Compound  Space group  System  expt.  Method  Remark  Largest single-site spin moment (m_max) [μB]
cubic F3KMn  -  -  ordered moment 5 μB (perovskite, for Mn)  PBEsol  -  4.367
vacancy-ordered double perovskite Cl6Cs2Mo  -  -  -  PBEsol  -  1.589
trigonal MnOSZn  P3m1, trigonal  (11-20) facet, 3.6 Å thick film  -  PBE  -  4.225
hexagonal Cl3Gd  -  -  -  PBE  -  6.782
tetragonal praseodymium yttrium hydride (PrYH6)  P4/mmm, tetragonal  -  -  PBEsol+U  -  2.090
monoclinic Al11GeH36  C2/m, monoclinic  -  -  r²SCAN0  doubtful  0.053
Fe2P-type BaI2  -  Se at the I position (4-fold site), x_Se = 8.33%  -  PBE  doubtful  0.265
rutile CoF2  -  -  ordered moment 2.57 μB (for Co, at a low temperature)  PBE+U  -  2.765
tetragonal cobalt chloride (CoCl2)  I-42d, tetragonal  -  CoCl2 (rhombohedral, R-3m): ordered moment 3.1 μB (for Co, neutron diffraction)  revPBE  -  2.278
rutile O2Ti  P42/mnm, tetragonal  N at the O position, (001)-oriented, in-plane biaxial strain of -1.2%, 1 of 16 sites doped  -  PBEsol  doubtful  0.448
tetragonal calcium chromium fluoride (CaCrF4)  I4/mcm, tetragonal  -  -  PBEsol  -  3.424
MnCoNi6  P4/mmm  neutral N interstitial, 32-atom cell  -  PBEsol  doubtful  2.671
orthorhombic silver oxide (Ag2O3)  Fdd2, orthorhombic  neutral Ag vacancy, supercell size: 30 atoms  -  PBEsol  doubtful  0.851
monoclinic lithium nickel oxide (LiNiO2)  C2/m, monoclinic  (100) facet, 9.5 Å thick film  -  LDA  -  0.702
orthorhombic FeSe2  -  neutral Se self-interstitial, supercell size: 24 atoms  -  PBE  -  0.794
orthorhombic Al2Cl4CrMnO4  Fmm2, orthorhombic  -  -  LDA+U  -  3.926